Computed values

MnAu5Cu6 (space group Immm), (001) surface, 5.9 Å film by DFT-PBEsol (remark: doubtful) -> spin polarisation near the Fermi level -5.35 %
NiAs-type MgSe (space group #194), neutral native Se interstitial, 36-atom cell, Se-rich growth conditions by r²SCAN-L -> formation energy 2.5 eV
SnVS₄ (space group #74), (1 1 0) face, 7.4 Å thick film by r²SCAN+rVV10 (remark: doubtful: it includes the strain energy of another functional's geometry) -> surface energy 0.4 J/m2
CaSe₂O₅ (space group #15), (0 0 1) face, 13.4 Å thick film by rev-vdW-DF2 -> calculated band gap 3.6 eV
InGa4AlSb6 (space group Cm), neutral Sb vacancy (site 2 of 4), 36-atom cell by optB88-vdW -> calculated gap between filled and empty levels 0.000 eV
L21 InPd₂Ti by DFT-r2SCAN -> lattice constant a 6.401 Å; vs expt.: a = 6.365 Å
ReMo₃WS₁₀ (space group #8), sheet, 2 monolayers by rev-vdW-DF2 -> work function 4.1 eV
BaCu3O4 (space group Cmmm) by AM05 -> largest spin moment on one atom 0.002 μB
ZrRhGe (space group Pnma), (010) surface, 6.0 Å film by DFT-r2SCAN (remark: doubtful: the cells may differ in a second way, such as a distortion that only some of them made, so their differences needn't come from the stated change) -> work function 4.3 eV
TaTiSb (space group #139), (0 0 1) face, 7.1 Å thick film by DFT-r2SCAN -> mean distance to the nearest neighbour 2.855 Å, distance between the film's outermost nuclei 4.431 Å, shortest distance between two atoms 2.852 Å
Cd₂GeAs₄ (space group #62), Hg at the Cd position, 1 out of 8 by DFT (LDA) -> substitution energy 0.3 eV
orthorhombic TaLaO₄, Sb at the Ta position, 1 out of 4 by DFT-r2SCAN -> calculated widest gap near the Fermi level 4.176 eV, calculated gap between filled and empty levels 4.176 eV